First-principles data

DFT-PBEsol gives tetragonal BaTiO3 in P4mm (+1.5% biaxial strain in the (001) plane) an average volume per atom of 12.9 A^3/atom. In experiments on unstrained BaTiO3 (P4mm), the volume is 12.81 Å³/atom (298 K, diffraction).
rSCAN gives a two-dimensional structure of TiSn3S8 (titanium tin sulfide) (cell parameters taken from ZrSn3S8) a hole conductivity effective mass (directional harmonic mean) of 0.369 m_e.
DFT-PBE predicts that CsBa2AsCl2 in P-6m2, no. 187 (uniaxially strained by +1.5% along [11-20]) has an average volume per atom of 39.9 A^3/atom.
DFT-r2SCAN gives the Fe-Co-Ni compound Fe3CoNi8 in P2/m, no. 10 ((010) biaxial strain, ε = +3%) a N(E) within ~0.4 eV of E_F of 0.551 states/eV per atom, a spin polarization near the Fermi level of -47.88 % and a maximum local spin moment of 3.108 μB.
DFT-PBE gives NbMoN2 (niobium molybdenum nitride) in P63/mmc, no. 194 a formation energy from the elements of -0.73 eV per atom.
DFT-PBEsol predicts that RuNi7Si4 (ruthenium nickel silicide) in P-3m1, no. 164 (remark: doubtful: the average over energy may be far from the value at the Fermi level itself, and can even change the other way) has a N(E) within ~0.4 eV of E_F of 0.547 states/eV per atom.
DFT (LDA) gives In2GaSe2S in Cm, no. 8 a calculated bandgap of 0.39 eV.
DFT (LDA) predicts that Zn4InScO7 in P63/mmc has a calculated bandgap of 1.08 eV.
WC predicts that orthorhombic PtSi in Pnma, no. 62 has a calculated bandgap of 0.00 eV. Measurements on it find a band gap of 0 eV (B31, a metal, no gap).
DFT-PBEsol predicts that Hf3N4 in I-43d has a polycrystalline shear modulus in the Voigt-Reuss-Hill approximation of 22.77 GPa, an isotropic Young's modulus in the Voigt–Reuss–Hill (VRH) scheme of 64.69 GPa, an elastic constant C11 of 145.3 GPa, an elastic constant C12 of 131.2 GPa and an elastic constant C44 of 47.23 GPa.
PET-MAD-S 1.6 (machine-learned potential) gives the La-Ti-Al compound LaTiAl4 in P6/mmm, no. 191 (uniaxially strained by +3% along [11-20]) a softest optical mode frequency at q = 0 (negative if unstable) of 104.9 cm^-1.
DFT (LDA) gives V2TaNbS8 in C2/m an average nearest-neighbor distance at the 3-coordinate S site of 2.361 Å.
DFT-PBEsol gives YScGaN3 (yttrium scandium gallium nitride) in Imm2, no. 44 (5 GPa) a m_e* of 0.33 m_e.
DFT-PBEsol gives Fe6Co5Pt in Pmmm a net magnetic moment μ of 2.15 μB per atom.
rev-vdW-DF2 gives Ge4S2SeTe in Pm a formation energy from the elements of -0.25 eV per atom.
rev-vdW-DF2 gives CsCl-type TlI an average volume per atom of 37.2 A^3/atom. As measured, TlI (Pm-3m) has a volume of 36.99 Å³/atom (diffraction).